formula & symmetry & case & functional & V/N [Å³/atom] & expt. \\
\hline
PbZrBa$_{2}$O$_{6}$ & Fm$\bar{3}$m & - & GGA-PBEsol & 15 & - \\
rutile TiO$_{2}$ & P4$_{2}$/mnm & - & r²SCAN & 10 & volume = 10.41 Å³/atom (diffraction) \\
NbP & I4$_{1}$md & - & GGA-PBEsol & 16 & - \\
Ta2Fe3Ga & P63/mmc & - & PET-OMat-S (machine-learned potential) & 14 & - \\
Sr2N & R-3m & - & r²SCAN & 30 & - \\
Ba$_{2}$Si & Fm$\bar{3}$m & +1.5% biaxial strain in the (001) plane & GGA-PBEsol & 41 & - \\
Pb2STe & P4/mmm & - & PET-MAD-S 1.6 (machine-learned potential) & 31 & - \\
ZnGeN2 & P-6m2 & - & vdW-DF & 15 & ZnGeN2 (Pna21): volume = 11.40 Å³/atom (diffraction) \\
Sn$_{3}$CdS$_{4}$ & P4mm & - & LDA & 23 & - \\
CrNbW$_{2}$N$_{4}$ & P3m1 & - & r²SCAN & 10 & - \\
Ta$_{2}$NS & Amm2 & - & PET-OMat-S (machine-learned potential) & 14 & - \\
GeSiO$_{4}$ & C2 & -0.75% biaxial strain in the (001) plane & PET-MAD-S 1.6 (machine-learned potential) & 15 & - \\
TaScO$_{4}$ & Cmmm & -3% biaxial strain in the (100) plane & MACE-MPA-0 (machine-learned potential) & 12 & - \\
GaAs & - & - & r²SCAN & 23 & volume = 22.59 Å³/atom (diffraction) \\
Al$_{6}$Zn$_{2}$GdMg$_{4}$ & Immm & - & PBE+U & 20 & - \\
MgAg2 & Immm & -2.25% uniaxial strain along [001] & PET-MAD-S 1.6 (machine-learned potential) & 18 & - \\